First-principles data

With PBEsol+D3(BJ), we obtain for neutral Ge on the Sn site (site 2 of 2) in Sn2GeSiO8 (Pmmm, no. 47) (relative to the pure elements, supercell of 24 atoms) (remark: doubtful: it includes the strain energy of another functional's geometry) a ΔEf of 0.37 eV.

With PBE, we obtain for the (11-20) surface of O3-type NaCrS2 (R-3m) (7.1 Å film) (remark: doubtful: it includes the strain energy of another functional's geometry) a specific surface energy of 0.82 J/m².

With HSE06@PBE, we obtain for a sheet of GeAsSe (Pnna) (3 layers) a computed Eg (direct) of 2.391 eV.

With r2SCAN, we obtain for Fe substituting for Mo in Mo (Im-3m) (12.5% Fe) a DOS near EF (about ±0.4 eV) of 0.659 states/eV per atom, a spin polarisation of the electronic states near the Fermi level of 8.45 %, a cell spin magnetic moment of 2.355 μ_B and a highest spin moment of any atom of 2.739 μ_B.

With PET-OMat-S (machine-learned potential), we obtain for an Ag dopant on a Cu site (site 1 of 3) in ordered Zr0.5Ti0.5Cu (Cm, no. 8) (1 of 12 replaced) (remark: doubtful: it relaxed to a cell whose proportions differ from the given one's by over 8%) a substitution energy of 0.46 eV.

Calculations on the (110) surface of c-boron monophosphide (11.2 Å slab) with HSE06 yield a computed Eg (direct) of 1.971 eV. As measured, BP (F-43m) has a smallest direct gap of 4.25 eV (film, photo- and electroreflectance).

With PBEsol, we obtain for NbTaTl6Se8 (P-43m, no. 215) a heat of formation of -0.51 eV/atom.

With PBE, we obtain for AgK2Cl3 (I4/mmm, no. 139) a cell length a of 4.393 Å, a lattice constant c of 17.88 Å, a mass density of 2.815 g/cm^3, an average nearest-neighbor distance of 2.836 Å and a mean interatomic distance between silver and its 6 nearest neighbouring atoms of 2.984 Å.

With optB88-vdW, we obtain for a sheet of 24H-CdI2 (P3m1) (3 layers) a hole eff. mass (directional harmonic avg.) of 0.643 m0.

With PBE, we obtain for a neutral Te vacancy (3-fold site) in a sheet of Bi2Te3 (35-atom cell) a geometric thickness (center to center of the outermost atoms) of 7.538 Å, an avg. 1NN radial relaxation around the defect (+ outward, − inward) of -0.084 Å and a largest displacement magnitude among host-lattice atoms of 0.142 Å.

With LDA, we obtain for a sheet of TiSnS4 (P2/m) (1 layer) a cleaving energy of 0.34 J/m².

With PBE, we obtain for a neutral vacancy on the C sublattice (next to 4 Si) in ordered Sn0.5Si4.5C (Cm, no. 8) (cell size N_atoms = 36) a DOS near EF (about ±0.4 eV) of 0.154 states/eV per atom.

Calculations on BiSbSe2Te (Cm) with PBE+D3(BJ) yield an electron band mass of 0.12 m0.

Calculations on an atomically thin sheet of Sn2ZrS6 with PBE yield a cell length a of 3.684 Å, a b-axis length of 9.829 Å, an average nearest-neighbor distance of 2.577 Å, a geometric thickness (center to center of the outermost atoms) of 2.974 Å and a mean interatomic distance between zirconium and its 6 nearest neighbouring atoms of 2.589 Å.

Calculations on a neutral vacancy on the O sublattice in anatase (titania) (cell size N_atoms = 30) with PBEsol (remark: doubtful: the moment doesn't fit the electron count, so bands are partly filled on this k-mesh) yield a cell spin magnetic moment of 0.883 μ_B and a highest spin moment of any atom of 0.083 μ_B.

With PBE, we obtain for a neutral vacancy on the N sublattice (next to 1 Al and 3 Ga) in Al2GaN3 (P3m1, no. 156) (cell size N_atoms = 24) (remark: doubtful) a cell spin magnetic moment of 0.112 μ_B and a highest spin moment of any atom of 0.015 μ_B.